| Formula | Space group | Case | measured | Functional | Calculated direct gap E$_g$,dir [eV] |
|---|---|---|---|---|---|
| SrBaF$_2$I$_2$(010) surface | P2$_1$/m, No. 11 | 9.1 Å thin film | - | LDA | 4.038 |
| PbBr$_2$ (lead bromide) | R$\bar{3}$m, No. 166 | two-dimensional (2D) nanosheet, 3-layer | bulk PbBr2 (Pnma): band gap 4.1 eV (8 K, two-photon excitation spectroscopy) | HSE06@PBE | 3.491 |
| Al2GaInN4 | I-4, No. 82 | (100) facet, 6.8 Å film | - | PBE0@PBE | 2.108 |
| Zn3SSe2 | P3m1 | (11-20) surface, 4.0 Å film | - | HSE06@PBE | 3.550 |
| LaNbO$_4$ (lanthanum niobium oxide) | I4$_1$/a, No. 88 | (001) face, 5.9 Å thin film | bulk LaNbO4 (monoclinic fergusonite, C2/c): band gap 4.35 eV (powder, UV-vis diffuse reflectance) | rev-vdW-DF2 | 4.177 |
| InGaSe2 | P-3m1 | sheet, 4 layers | - | PBE0@PBE | 1.916 |
| ZnSiN$_2$(11$\bar{2}$0) surface | R3m, No. 160 | 7.6 Å thin film | - | PBEsol | 1.252 |
| wurtzite CdS | P63mc | - | band gap 2.4 eV (bulk) | r2SCAN | 1.569 |